Computed values

* rhombohedral MgZn₄O₅ (space group R3m): DFT (PBE) (remark: doubtful) mean electronic relative permittivity 4.745, long-wavelength refractive index (mean over directions) 2.178
* ilmenite-type zinc metatitanate: DFT (PBEsol) mean electronic relative permittivity 5.900, long-wavelength refractive index (mean over directions) 2.429, birefringence (extraordinary less ordinary index) -0.240
* monoclinic lutetium(III) chloride (space group C2/m): DFT (r2SCAN) mean electronic relative permittivity 2.869
* rhombohedral scandium orthoaluminate (space group R3c): DFT (PBEsol) mean electronic relative permittivity 4.242, long-wavelength refractive index (mean over directions) 2.059, birefringence (extraordinary less ordinary index) -0.063
* orthorhombic K₂AuSb (space group Cmcm): DFT (PBE) (remark: doubtful) mean electronic relative permittivity 7.716, long-wavelength refractive index (mean over directions) 2.778
* rutile hafnium dioxide (space group P4₂/mnm): DFT (PBEsol) mean electronic relative permittivity 4.723, long-wavelength refractive index (mean over directions) 2.173, birefringence (extraordinary less ordinary index) 0.134 [expt.: HfO2 (phase not stated): electronic permittivity = 4 (refractive index squared), refractive index = 1.95 (infrared)]
* cubic KRbAgAlF₆ (space group F-43m): r²SCAN+D3(BJ) mean electronic relative permittivity 2.187, long-wavelength refractive index (mean over directions) 1.479, birefringence (extraordinary less ordinary index) 0.000
* La2S2Te (space group Fmmm): DFT (PBEsol) (remark: doubtful) mean electronic relative permittivity 9.447, long-wavelength refractive index (mean over directions) 3.074
* tetragonal Ga₂AlN₃ (space group I-4m2): DFT (PBEsol) mean electronic relative permittivity 5.453, long-wavelength refractive index (mean over directions) 2.335, birefringence (extraordinary less ordinary index) -0.005
* SrCa3Zn2N4 (space group Amm2): DFT (PBEsol) (remark: doubtful) mean electronic relative permittivity 6.500, long-wavelength refractive index (mean over directions) 2.550
* cubic CsK₃Cl₄ (space group Im-3m): DFT (PBE) mean electronic relative permittivity 2.599, long-wavelength refractive index (mean over directions) 1.612, birefringence (extraordinary less ordinary index) 0.000
* cubic Cs₃RbF₄ (space group Pm-3m): DFT (r2SCAN) mean electronic relative permittivity 2.219, long-wavelength refractive index (mean over directions) 1.490, birefringence (extraordinary less ordinary index) 0.000
* Cs3SrPb2Cl9 (space group P-3m1): DFT (PBEsol) mean electronic relative permittivity 3.257, long-wavelength refractive index (mean over directions) 1.805, birefringence (extraordinary less ordinary index) -0.011
* cubic CsKSiF₆ (space group F-43m): DFT (PBEsol) mean electronic relative permittivity 1.970, long-wavelength refractive index (mean over directions) 1.403, birefringence (extraordinary less ordinary index) 0.000
* fluorite-type MgF2 (space group Fm-3m): DFT (PBEsol) mean electronic relative permittivity 2.163, long-wavelength refractive index (mean over directions) 1.471, birefringence (extraordinary less ordinary index) 0.000 [expt.: MgF2 (P42/mnm): size of the birefringence = 0.012 (single crystal, at 589.3 nm); MgF2 (rutile, P42/mnm): electronic permittivity = 1.9; MgF2 (tetragonal, P42/mnm): refractive index = 1.38 (anisotropic)]
* orthorhombic MgZn₄S₅ (space group Imm2): DFT (r2SCAN) mean electronic relative permittivity 5.051, long-wavelength refractive index (mean over directions) 2.248
* AlN (space group Fm-3m): DFT-LDA mean electronic relative permittivity 5.048, long-wavelength refractive index (mean over directions) 2.247, birefringence (extraordinary less ordinary index) 0.000 [expt.: AlN (P63mc): electronic permittivity = 4.6, refractive index = 2.15 (at 413.3 nm)]
* Al5GaP3As3 (space group Cm): DFT (PBEsol) mean electronic relative permittivity 9.326, long-wavelength refractive index (mean over directions) 3.054
* tetragonal strontium titanium oxide (space group I4/mcm): DFT (r2SCAN) mean electronic relative permittivity 5.648, long-wavelength refractive index (mean over directions) 2.377, birefringence (extraordinary less ordinary index) 0.003 [expt.: SrTiO3 (Pm-3m): electronic permittivity = 6.2 (from n squared), refractive index = 2.2907 (at 1400 nm); SrTiO3 (phase not stated): size of the birefringence = 0.001 (single crystal, 99% 18O-substituted, ferroelectric, approximate low-temperature maximum, zero field, rotating analyzer)]
* cubic lithium hydride (space group Fm-3m): PBE+D3(BJ) mean electronic relative permittivity 4.530 [expt.: electronic permittivity = 3.6 (NaCl type, infrared reflectivity oscillator fit)]
* tetragonal hafnium zirconate (space group I4₁/a): DFT (PBEsol) mean electronic relative permittivity 5.366, long-wavelength refractive index (mean over directions) 2.316, birefringence (extraordinary less ordinary index) -0.115
* rhombohedral RbKSn₂O₃ (space group R-3m): DFT (PBE) (remark: doubtful) mean electronic relative permittivity 4.876, long-wavelength refractive index (mean over directions) 2.208
* cubic calcium difluoride (space group Fm-3m): DFT-LDA mean electronic relative permittivity 2.330, long-wavelength refractive index (mean over directions) 1.526, birefringence (extraordinary less ordinary index) 0.000 [expt.: electronic permittivity = 2.06 (fluorite, at optical frequencies), refractive index = 1.434 (at 589 nm); CaF2 (Fm-3m): size of the birefringence = 0.0025 (evaporated film, from columnar microstructure, optic axis normal to film)]
* rhombohedral yttrium monoaluminate (space group R-3): DFT (PBEsol) mean electronic relative permittivity 4.005, long-wavelength refractive index (mean over directions) 2.001, birefringence (extraordinary less ordinary index) -0.041 [expt.: YAlO3 (Pnma): refractive index = 1.97 (mean index), size of the birefringence = 0.017 (single crystal, at 589 nm); YAlO3 (orthorhombic distorted perovskite (Pbnm), Pnma): electronic permittivity = 3.7 (single crystal, along c, 300 K, spectroscopic ellipsometry)]